Computed values

Task: estimate the DFT-r2SCAN result for Ir3NiHf2Si4 in P-4m2.
Answer: 5d orbital population per Hf atom (occupied states) 3.0, mean energy of the filled hafnium 5d states measured from the Fermi level -2.84 eV, 3d orbital population per Ni atom (occupied states) 8.8, mean energy of the filled nickel 3d states measured from the Fermi level -2.66 eV, 5d orbital population per Ir atom (occupied states) 8.1 and mean energy of the filled iridium 5d states measured from the Fermi level -3.79 eV

Q: What does r²SCAN+rVV10 give for 121Sb Mössbauer spectroscopy of SnBa2SbAs in P21/m?
A: The Sb Mössbauer isomer shift with respect to InSb is -0.01 mm/s, the eQV_zz(Sb) is 13.40 mm/s, the principal component of the electric field gradient at the antimony site is -30.6 ×10²¹ V/m² and the ηQ(Sb) is 0.55.

Q: What does r²SCAN+rVV10 give for Cu3KCs2P2 in R-3m?
A: The conduction-band density-of-states effective mass is 1.2 m₀, the CB effective density of states at 300 K is 3.2e+19 cm⁻³, the E_CB2 − E_CB1 is 0.00 eV, the effective mass of holes is 1.5 m₀, the m*_DOS,h is 3.2 m₀ and the effective density of states in the valence band at 300 K is 1.5e+20 cm⁻³.

Task: estimate the DFT-r2SCAN result for Sr3CaPu2N6 in C2/m.
Answer: effective electron mass at 3° to the a direction 4.5 m₀, electron effective mass along the b axis 5.9 m₀ and electron mass 3° off the ab-plane normal 7.0 m₀

Task: estimate the DFT-r2SCAN result for Co6MgAs3P in P-6m2.
Answer: 3p orbital population per P atom (occupied states) 3.7 and mean energy of the filled phosphorus 3p states measured from the Fermi level -5.93 eV

Task: estimate the r²SCAN+rVV10 result for C5H4N2O5Pb in P21/c.
Answer: m*_DOS,h 6.2 m₀, effective density of states in the valence band at 300 K 3.8e+20 cm⁻³ and energy offset between the first and second valence bands 0.00 eV

Q: What does r²SCAN+SOC give for RbSb2F7 in P21/c?
A: The VB spin splitting is 0.00 meV, the valence-band spin-splitting coefficient α is 0.00 eV Å, the spin-splitting energy ΔE (CB) is 0.00 meV and the spin-splitting strength α in the conduction band is 0.00 eV Å.

Task: estimate the DFT-HSE06 result for Pb(SCN)2 in C2/c.
Answer: calculated band gap 3.40 eV

Q: What does r²SCAN+rVV10 give for C24H26Br2Si2 in P-1?
A: The distance between the nearest carbon and hydrogen atoms is 1.08 angstrom, the nearest-neighbour C–C distance is 1.22 angstrom, the distance between the nearest silicon and carbon atoms is 1.83 angstrom and the distance between the nearest carbon and bromine atoms is 1.90 angstrom.

Task: estimate the r²SCAN+rVV10 result for 99Ru Mössbauer spectroscopy of RuCs2O3 in P-62c.
Answer: Ru IS vs. Ru metal 0.54 mm/s, eQV_zz(Ru) -0.68 mm/s, principal component of the electric field gradient at the ruthenium site -8.72 ×10²¹ V/m² and ηQ(Ru) 0.00

Q: What does r²SCAN+U give for nickel titanium oxide in P1?
A: The V/N is 10.2 A^3/atom.
In experiments on NiTiO3 (R-3), the volume is 10.08 Å³/atom (diffraction).

Q: What does DFT-r2SCAN give for MgSb2H2F14 in Pnma?
A: The average QTAIM charge of Mg is 1.82 e, the average QTAIM charge of Sb is 3.42 e, the average QTAIM charge of H is 0.78 e and the average QTAIM charge of F is -0.73 e.

Task: estimate the DFT-r2SCAN result for Sc8CP3Se4 in R-3m.
Answer: ε″ (interband, 0.5 eV) 6.2, ε″ (interband, 0.75 eV) 3.4, ε″ (interband, 1 eV) 2.3, ε″ (interband, 1.25 eV) 2.6, ε″ (interband, 1.5 eV) 3.2 and ε″ (interband, 2 eV) 6.7

Task: estimate the DFT-r2SCAN result for In12YCa3 in P4/mmm.
Answer: ρλ along the worst axis 14.2 ×10⁻¹⁶ Ω m²

Q: What does r²SCAN+U give for CrLa2SbO7 in Imma?
A: The conduction-band density-of-states effective mass is 0.53 m₀, the CB effective density of states at 300 K is 9.7e+18 cm⁻³, the ΔE to next CB (same spin) is 0.41 eV, the absolute energy difference between the majority- and minority-spin conduction band edges is 0.10 eV, the effective mass of holes is 2.0 m₀ and the m*_DOS,h is 1.3 m₀.

Task: estimate the DFT-r2SCAN result for Ga4PtNiSc2 in Amm2.
Answer: 4s orbital population per Ga atom (occupied states) 1.1, mean energy of the filled gallium 4s states measured from the Fermi level -6.95 eV, 4p orbital population per Ga atom (occupied states) 2.4 and mean energy of the filled gallium 4p states measured from the Fermi level -3.37 eV